First-principles data

r2SCAN+rVV10 run on Ti₅CN₄ in R3̄m finished: elastic shear modulus = 208 GPa, Young's modulus E = 506 GPa [measured: Ti5CN4 (alloy, Fm-3m): Young's modulus = 451 GPa (298 K, sound velocity)]
r²SCAN run on CaKI₃ in Cmcm finished: elastic shear modulus = 8 GPa, Young's modulus E = 20 GPa
r2SCAN+rVV10 run on La₂BaO₄ in Fd3̄m finished: elastic shear modulus = 26 GPa, Young's modulus E = 73 GPa
r2SCAN+U run on VMnNaO₄ in Pnma finished: elastic shear modulus = 36 GPa, Young's modulus E = 96 GPa